According to DD-RSH-CAM, Cs substituting for Ba (6-fold site) in Ba2TiO4 (P21/c) (1 in 8) (remark: doubtful) has a computed widest gap near the Fermi level of 3.943 eV. At the r²SCAN level, silicon at the arsenic position (SiAs) in Cs2Al2As2O9 (No. 2) (site fraction 1/4) shows a computed widest gap near the Fermi level of 3.670 eV and a computed gap between filled and empty levels of 1.173 eV. According to r²SCAN, a neutral Ge vacancy in HfGe2SiO8 (C2/m) (24-atom cell) has a computed widest gap near the Fermi level of 2.412 eV and a computed gap between filled and empty levels of 0.532 eV. According to revPBE0, selenium at the gallium position (SeGa) in wurtzite GaP (No. 186) (with 6.25% selenium) (remark: doubtful) has a computed widest gap near the Fermi level of 1.235 eV. Measurements on GaP (P63mc) find a band gap of 2.19 eV (nanostructure, film, 10 K, photoluminescence excitation). At the B1WC level, tin at the germanium position (SnGe) in Y3CuGeSe7 (No. 173) (site fraction 1/4) shows a computed widest gap near the Fermi level of 2.206 eV and a computed gap between filled and empty levels of 2.206 eV. At the GW (G₀W₀@PBE) level, perovskite CdSnO3 shows a computed widest gap near the Fermi level of 1.990 eV and a computed gap between filled and empty levels of 1.990 eV. As measured, it has a band gap of 3.0 eV (powder). At the optB88-vdW level, YSc4In3N8 (Cm) shows a computed widest gap near the Fermi level of 1.385 eV and a computed gap between filled and empty levels of 1.385 eV. According to LDA, Sr substituting for K in KNaNb2O6 (Pm) (1 in 4) has a computed widest gap near the Fermi level of 1.628 eV and a computed gap between filled and empty levels of 0.000 eV.